Task: estimate the effective-mass theory with HSE06 parameters and dopant level result for GaP with 1.2×10¹⁵ cm⁻³ Mg at +0.52% strain.
Answer: dopant ionisation energy 44.3 meV

Q: What does r2SCAN give for Cu2ThN2 [P-3m1, #164]?
A: The formation energy per atom is -0.54 eV atom⁻¹.

Task: estimate the r2SCAN+rVV10 result for LaPd2Pb [Pmma].
Answer: magnetization M 0.00 μB/atom

Task: estimate the VASP (PBEsol) result for diamond (C), doped with 10^19 cm⁻³ B, grown at 1700 °C with 10^−1 bar of hydrogen, annealed at 600 °C (remark: hydrogen from H2 or its compound with the anion, whichever gives it the lower chemical potential).
Answer: log₁₀ of the hole density in cm⁻³ 17.73, log10 of the solubility limit in cm⁻³ 20.32 and solute supersaturation Δμ -1.09 eV

Task: estimate the r2SCAN+rVV10 result for fluorite-type BaBr2 [Fm-3m].
Answer: magnetization M 0.00 μB/atom

Task: estimate the HSE06 result for thorium tetrachloride [I41/a, #88].
Answer: theoretical minimum vertical gap between the valence and conduction bands 5.40 eV

Task: estimate the r2SCAN result for Li2ZnIn2O5 [Cm].
Answer: magnetization M 0.00 μB/atom

Q: What does r2SCAN give for BaPbHf2O6 [Amm2, #38]?
A: The theoretical band gap is 4.20 eV.

Q: What does r2SCAN give for the (101) surface of Ir3Si [I4/mcm]?
A: The E_surf is 2.46 J/m^2.

Q: What does r2SCAN+rVV10 give for RbSbF6 [R-3]?
A: The magnetization M is 0.00 μB/atom.

Task: estimate the r2SCAN result for K2Zr11NbTe8(001) [Amm2, #38].
Answer: E_surf 0.07 J/m^2

Task: estimate the r2SCAN+rVV10 result for Sn2GeS6 [P-31m, #162].
Answer: atomic volume 22.1 Å³/atom

Task: estimate the r2SCAN+rVV10 result for potassium tetrachloroplatinate(II) [P4/mmm, #123].
Answer: atomic volume 27.9 Å³/atom
Experimentally, it has a volume of 29.23 Å³/atom (diffraction).

Task: estimate the r2SCAN result for MnTh2N3 [Immm].
Answer: largest atomic magnetic moment 2.39 Bohr magnetons, μ_0M_s 0.00 T, absolute spin polarisation at the Fermi level 0.0 % and energy by which FM order is favored over the best competing order -75 meV per magnetic atom

Q: What does r2SCAN give for CsPt2P2 [C2/m, #12]?
A: The formation energy per atom is -0.66 eV atom⁻¹.

Task: estimate the diode avalanche simulation with ionisation coefficients from HSE06-matched PBE bands and PBE phonons result for a 1-micrometre layer of Ga2AsP containing 1 × 10¹⁵ dopant atoms per cubic centimetre.
Answer: voltage at breakdown 43.5 V

Task: estimate the r2SCAN result for BaGaSiH [P3m1, #156].
Answer: atomic volume 20.8 Å³/atom
In the lab, it shows a volume of 21.11 Å³/atom (diffraction).

Q: What does PBE give for Ni3S4 [P-3m1]?
A: The atomic volume is 17.9 Å³/atom.
When Ni3S4 (Fd-3m) is measured, the volume is 16.05 Å³/atom (diffraction).

Q: What does r2SCAN+rVV10 give for CaSnS3 [C2/c]?
A: The D_calc is 3.32 g/cc, the decomposition energy ΔEd (compound minus competing phases) is 85 meV atom⁻¹ and the cohesive energy per atom is 4.20 eV atom⁻¹.

Q: What does r2SCAN give for BaTa2O3(AsO4)2 [R-3c]?
A: The D_calc is 5.86 g/cc, the decomposition energy ΔEd (compound minus competing phases) is -15 meV atom⁻¹ and the cohesive energy per atom is 5.89 eV atom⁻¹.

Task: estimate the rev-vdW-DF2 result for thulium tritelluride [Cmcm, #63] (remark: 4f moments left out).
Answer: magnetization M 0.00 μB/atom

Task: estimate the HSE06+D3 result for Zn2TeSe [P-4m2, #115].
Answer: magnetization M 0.00 μB/atom

Q: What does r2SCAN give for BaPd2P2 [P4/mmm]?
A: The formation energy per atom is -0.90 eV atom⁻¹.

Task: estimate the r2SCAN result for BaIr2 [Fd-3m, #227].
Answer: largest atomic magnetic moment 0.28 Bohr magnetons, μ_0M_s 0.10 T, absolute spin polarisation at the Fermi level 4 % and energy by which FM order is favored over the best competing order 6 meV per magnetic atom